Simulation summary

DFT (r2SCAN) gives Fe3Ni12Rh [P4/mmm] a crystal density of 9.20 g/cm3, an energy above the convex hull of competing phases of 15 meV per atom, an E_coh of 4.77 eV per atom and an electronic DOS g(E_F) of 0.80 per eV per atom.

DFT (r2SCAN) predicts that the (10-14) surface of CaTiO3 [R-3c] has an IP of 6.73 eV.

DFT (r2SCAN) predicts that BaAl₄O₇ (barium aluminum oxide) [C2/c] has a phonon mean free path at 50% cumulative lattice thermal conductivity at room temperature (BTE, r2SCAN) of 46.5 nm, a κ_L (avg., isotopically pure, 300 K, r2SCAN-BTE) of 7.12 W/(m·K) and a four-phonon scattering fraction for heat-carrying modes at room temperature from the Boltzmann transport equation with r2SCAN of 5.2 %.

In experiments on BAsO4 (I-4), the refractive index is 1.68 (tetragonal, at 589 nm). HSE06, on the structure from r2SCAN, of the electrons alone, at long wavelengths predicts that cristobalite-type boron arsenate has a HSE06 birefringence of 0.010 and a n (HSE06) of 1.663.

r2SCAN+U predicts that K₂CoO₂ (potassium cobalt oxide) [P2₁/c] has a bulk modulus of 35 GPa.

Experiment gives SrNb2O6 (P21/c) a band gap of 4.18 eV (powder, UV-vis diffuse reflectance absorption edge). r2SCANh predicts that SrNb2O6 [Pnma] has a calculated band-gap energy of 4.29 eV.

r2SCAN with the coupling to phonons predicts that rock-salt LaO [Fm-3m] has an electronic heat capacity coefficient γ_el (r2SCAN functional) of 5.11 mJ/(mol K²).

G0W0 from r2SCAN (with r2SCAN's spin-orbit coupling added) gives CdZnSe₂ (cadmium zinc selenide) [P-4m2] a calculated lowest direct energy gap at the G0W0 level including spin–orbit interaction of 1.95 eV and a lowest direct bandgap relative to the fundamental bandgap (one-shot GW with spin-orbit interaction) of 0.00 eV.

r2SCAN+rVV10 predicts that La₄Zn₂O (lanthanum zinc oxide) [I4/mmm] has a magnetization M of 0.00 Bohr magnetons per atom.

DFT (r2SCAN) predicts that Mg₂SeS [R-3m] (temperature: 300) has a c-axis lattice thermal conductivity at room temperature from the Boltzmann transport equation with r2SCAN of 5.41 W/(m·K).

As measured, HoAl3 (Pm-3m) has a density of 5.324 g/cm³ (cubic, X-ray density). DFT (r2SCAN) predicts that the Ho-Al compound HoAl₃ [Pm-3m] has a crystal density of 5.44 g/cm3, an energy above the convex hull of competing phases of 7 meV per atom and an electronic DOS g(E_F) of 0.27 per eV per atom.

Boltzmann equation in PBEsol predicts that MgHfN₂ (magnesium hafnium nitride) [I4₁/amd] (temperature: 300) has an average lattice thermal conductivity at room temperature from the Boltzmann transport equation (PBEsol) of 15.48 W/(m·K), a mean relative phonon linewidth at room temperature (BTE, PBEsol) of 1.60 % and a fraction of lattice thermal conductivity due to wave-like tunneling at room temperature from the Boltzmann transport equation with PBEsol of 1.93 %.

DFT (r2SCAN) predicts that a (112) slab of Hf₄NiAs (hafnium nickel arsenide) [I422] (without spin polarization) has a work function Φ of 3.73 eV.

r2SCAN+rVV10 gives BaAu₂SnS₄ (barium gold tin sulfide) [C222₁] a band strength A of the most intense infrared absorption of 250 km/mol per formula unit, a volume-normalized sum of all IR mode intensities of 7.55 km/mol per Å³, a fraction of the total IR intensity in the strongest line of 16 % and a frequency of the highest optical mode at q = 0 neglecting LO–TO splitting of 352 cm-1.

DFT (r2SCAN) gives Sm2MgCu2 [P4/mbm] a bulk modulus of 62 GPa.

DFT (r2SCAN) predicts that the Hf-Tc-Al compound Hf₂TcAl [Fm-3m] has a shear elastic modulus of 67 GPa and a Young's modulus (Y) of 177 GPa.

DFT (r2SCAN) predicts that the Sc-Mg-Rh compound Sc₂Mg₂Rh [I4/mmm] has a r2SCAN square-wire resistivity ρ (w = 8 nm, T = 300 K, any SOC correction included) of 24.5 micro-ohm cm, an electron Drude lifetime τ_D at room temperature from r2SCAN, with spin–orbit correction if any of 17.5 fs, a ρ_ph(77 K) from Ziman's formula (r2SCAN, with any SOC correction) of 2.89 micro-ohm cm, a plasma energy ħω_p calculated with r2SCAN, including any SOC shift of 3.85 eV, a d ln ρ_e-ph/dT at room temperature (r2SCAN, SOC-corrected where applicable) of 0.365 % per K and an electrical resistivity anisotropy ratio (max/min) of 2.53.

DFT (r2SCAN) gives a (100) slab of Fe₈Si (iron silicide) [C2/m] a γ_surf of 2.40 J m⁻².

DFT (r2SCAN) predicts that a (001) slab of La-Fe-Al compound LaFe₂Al₁₀ [Cmcm] has a γ_surf of 1.22 J m⁻².

In the lab, SrIn2O4 (Pnma) shows a band gap of 3.6 eV (tunnel structure). TASK predicts that strontium indate (SrIn₂O₄) [Pnma] has a calculated band-gap energy of 3.60 eV.

derived from displacements and Berry phases for the dielectric response (r2SCAN) predicts that NaO3 [Imm2] has a mean infrared-active phonon frequency of 218 cm-1.

r2SCAN with the coupling to phonons gives CaRhBe [P4/nmm] a Sommerfeld constant from r2SCAN with any spin-orbit coupling correction included of 2.57 mJ/(mol K²).

DFT (r2SCAN) gives the (101) surface of Ti2Si [I4/mcm] a γ_surf of 2.26 J m⁻².

DFT (r2SCAN) gives a (010) slab of SnGeO₄ [Cmmm] an IP of 7.61 eV.